Simulation summary

* V8Au (I4/mmm), (100) surface, 17.7 Å film: GGA-PBEsol (remark: doubtful: a missing or small moment may come from starting with too little spin, or none) surface energy 3.08 J/m²
* La2Ni4GaSi3 (lanthanum nickel gallium silicide) (P-4m2), neutral La-on-Ni antisite defect (La_Ni) (site 3 of 3), 30-site supercell, all Δμ = 0 relative to the elemental phases: GGA-PBEsol formation energy 2.78 eV
* ZrTi3V2Si6 (zirconium titanium vanadium silicide) (Pm), neutral Si-on-Ti antisite defect (Si_Ti) (next to 8 Si and 4 Ti), 24-site supercell, all Δμ = 0 relative to the elemental phases: r2SCAN+SOC (remark: doubtful: it includes the strain energy of another functional's geometry) formation energy 2.03 eV
* palmierite-type Nb2Ba3O8: GGA-PBEsol volume 17.0 Å³ per atom; vs measured: volume = 17.29 Å³/atom (diffraction)
* LaPdSb2 (lanthanum palladium antimonide) (P4/nmm), (100) slab, thickness t = 6.7 Å: HISS+SOC computed band gap 0.00 eV
* RhGaSe3 (rhodium gallium selenide), Zn incorporated on the Ga sublattice (Zn_Ga) in a sheet, 1-in-4 replacement: EV93 (remark: doubtful: the moment doesn't fit the electron count, so bands are partly filled on this k-mesh) net spin moment of the cell 0.673 μB, largest spin moment on one atom 0.081 μB
* Ta3NbMo2 (P4/mmm), (110) surface, 9.1 Å film: HSE06 hybrid DFT (remark: doubtful: it includes the strain energy of another functional's geometry) surface energy 2.72 J/m²
* SrNiSi2 (strontium nickel silicide) (R-3m), (10-10) slab, thickness t = 6.7 Å: HSE06 hybrid DFT work function 3.63 eV
* intermetallic Ti3CuAl2 (P2/m), Mn incorporated on the Cu sublattice (Mn_Cu), 1-in-4 replacement: r2SCAN meta-GGA lattice constant a 4.790 Å, lattice constant b 5.593 Å, lattice constant c 6.856 Å, mean distance from the doped site to its 12 nearest neighbours 2.731 Å, change in volume per atom -0.394 %
* ZnMg3Si2O8 (R-3m), N incorporated on the O sublattice (N_O) (3-fold site), 1-in-16 replacement: r2SCAN meta-GGA net spin moment of the cell 1 μB, largest spin moment on one atom 0.550 μB
* 3R-InSe, Au incorporated on the In sublattice (Au_In) (site 2 of 2), 1-in-14 replacement: HSE06 hybrid DFT (remark: doubtful) computed widest gap near the Fermi level 0.493 eV; vs measured: undoped InSe (γ, R3m): band gap = 1.26 eV (single crystal, 300 K, direct)
* Zn7CdSe2Te6 (Pmm2), neutral missing Se atom (v_Se) (site 2 of 2), 32-atom host supercell: PBEsol0 computed widest gap near the Fermi level 2.676 eV, computed gap between filled and empty levels 2.676 eV
* intermetallic MgTiIrPt (I-4m2), Co incorporated on the Pt sublattice (Co_Pt), 1-in-8 replacement: MACE-MPA-0 (machine-learned potential) substitution energy 1.31 eV
* La3Bi2S (lanthanum bismuth sulfide) (P-3m1), (11-20) slab, thickness t = 8.9 Å: r2SCAN+SOC work function 3.16 eV
* Sc3Zr (P4/mmm): r2SCAN meta-GGA volume 24.4 Å³ per atom
* CsGaS3 (cesium gallium sulfide) (P21/c), neutral missing Ga atom (v_Ga), 40-atom host supercell: GW (G0W0 from r2SCAN) computed widest gap near the Fermi level 2.272 eV, computed gap between filled and empty levels 1.629 eV; vs measured: undoped CsGaS3 (P21/c): band gap = 2.78 eV (powder, optical absorption edge)
* chalcopyrite SnCdAs2: HSE06 hybrid DFT computed band gap 0.31 eV; vs measured: band gap = 0.26 eV (chalcopyrite)
* 2H-YCuO2 (P63/mmc), (11-20) surface, 8.8 Å film: DFT-LDA electron affinity 2.22 eV
* Sn2Ge5Si9 (P1), neutral missing Si atom (v_Si) (site 4 of 9), 32-atom host supercell: HSE06 hybrid DFT computed gap between filled and empty levels 0.000 eV
* intermetallic V6IrNi (Pm-3), Fe incorporated on the Ir sublattice (Fe_Ir), 1-in-4 replacement: r2SCAN+rVV10 substitution energy 1.79 eV
* SnW2S4Se2 (Cm), ultrathin sheet, 2L: rev-vdW-DF2 computed band gap 0.31 eV
* MgHfPt2Sb2 (magnesium hafnium platinum antimonide) (I-42d), (110) slab, thickness t = 11.1 Å: SCAN+rVV10 (remark: doubtful: it includes the strain energy of another functional's geometry) surface energy 1.63 J/m²
* Sc2ZnSnN4 (Pm), neutral Sn vacancy, 32-atom cell: mBEEF (remark: doubtful) net spin moment of the cell 2 μB
* Au2BrI (Cmme), Co incorporated on the Au sublattice (Co_Au) (6-fold site), 1-in-16 replacement: r2SCAN+D3(BJ) lattice constant a 5.931 Å, lattice constant b 6.013 Å, lattice constant c 13.34 Å, mean distance from the doped site to its 6 nearest neighbours 2.734 Å, change in volume per atom -0.770 %